| Crystal | Symmetry | System | Method | Remark | Result | observed |
|---|---|---|---|---|---|---|
| TaPt2Se3Te3 | P3m1 | - | r2SCAN+D3(BJ) | - | volume 24.2 Å³/atom | - |
| Br | Cmce | under 2 GPa pressure | SevenNet-0+D3(BJ) (machine-learned potential) | doubtful: it relaxed to a cell whose proportions differ from the given one's by over 8% | volume 28.1 Å³/atom | Br (Cmce) at ambient pressure: volume = 32.99 Å³/atom (170 K, diffraction) |
| FeCuO2 | P6_3/mmc | ↑↓↑↓ spin order | MN15-L | - | largest atomic spin magnetic moment 1.156 μB | FeCuO2 (delafosite, R-3m): ordered moment = 4.4 μB (for Fe) |
| ZnAgCaSi2 | F222 | ordered F222 structure | SevenNet-l3i5 (machine-learned potential) | - | formation energy -0.31 eV per atom | - |